Simulation summary

Crystal  Space group  Case  lab value  Functional  Remark  Result
YSi₃  Cmcm  -  -  N12  -  density of states within about 0.4 eV of the Fermi energy 0.325 states/eV per atom
Cu₃CoCd₂Mg₂  P4mm  SL with (m, n) = (1, 1)  -  r2SCAN meta-GGA  -  density of states within about 0.4 eV of the Fermi energy 0.333 states/eV per atom; spin polarization near the Fermi level -13.80 %; G_VRH 35.91 GPa; polycrystalline Young's modulus (Hill) 94.48 GPa; highest Γ-point phonon frequency of the simulation cell 294.1 cm-1; largest on-site spin moment 1.726 μ_B
GaAlCo₂Sc  Cmme  SL with (m, n) = (2, 2)  -  r2SCAN meta-GGA  -  density of states within about 0.4 eV of the Fermi energy 0.605 states/eV per atom
SnAt₂  -  two-dimensional (2D) nanosheet, 2L, parallel, top-layer At over bottom-layer Sn  -  HSE06 hybrid DFT  -  calculated E_g^dir 2.052 eV
Cu₃Co₃Pt₂  R3̄m  SL with (m, n) = (1, 1)  -  PBEsol+DMFT  -  largest long-lived d-shell local moment in the paramagnetic state 1.348 μ_B; highest instantaneous on-site magnetic moment of the d electrons 1.778 μ_B; m*/m_band 3.566
NiPt₂MnFe₂  P4mm  -  -  HSE06 hybrid DFT  not the ground state  largest on-site spin moment 4.080 μ_B
Cu₂TlScO₄  P6̄m2  SL with (m, n) = (2, 2)  -  DFT (PBEsol)  -  enthalpy of formation -1.50 eV per atom
Ba₄Sb₂Sn₂AsP  P1̄  SL with (m, n) = (2, 2)  -  HSE06 hybrid DFT  doubtful: the gap is so narrow that the bands may be crossed or inverted  calculated E_gap 0.13 eV
In₂PdNiPt₂Y₂  P3m1  SL with (m, n) = (1, 1)  -  vdW-DF3-opt1  -  density of states within about 0.4 eV of the Fermi energy 0.565 states/eV per atom
CoVSiGe  P2₁/m  SL with (m, n) = (2, 2)  -  GAM  -  volume 12.1 Å³ per atom
Ga₂ZnCuZr₂Hf₂  R3̄m  SL with (m, n) = (2, 2)  -  SCAN  -  density of states within about 0.4 eV of the Fermi energy 0.603 states/eV per atom
RbHSO₃  P1̄  -  -  HSE06 hybrid DFT  -  volume 15.7 Å³ per atom
ScZrLaSi  C2/m  SL with (m, n) = (2, 2)  -  DFT (PBEsol)  -  calculated E_gap 0.00 eV
InTi₂  Cmcm  -  -  PET-OMat-S (machine-learned potential)  -  G_VRH 40.80 GPa; polycrystalline Young's modulus (Hill) 107.7 GPa; highest Γ-point phonon frequency of the simulation cell 252.9 cm-1; Poisson's ratio (Voigt–Reuss–Hill average) 0.320; aggregate compressional wave velocity V_P 4.960 km/s; polycrystalline shear wave velocity 2.553 km/s
Cu₂Ca₂AsSb  Pmma  -  -  DFT (PBEsol)  -  enthalpy of formation -0.74 eV per atom
Ni₂ZrSi₂  I4/mmm  -  volume = 13.61 Å³/atom (diffraction)  DFT (PBEsol)  -  volume 13.4 Å³ per atom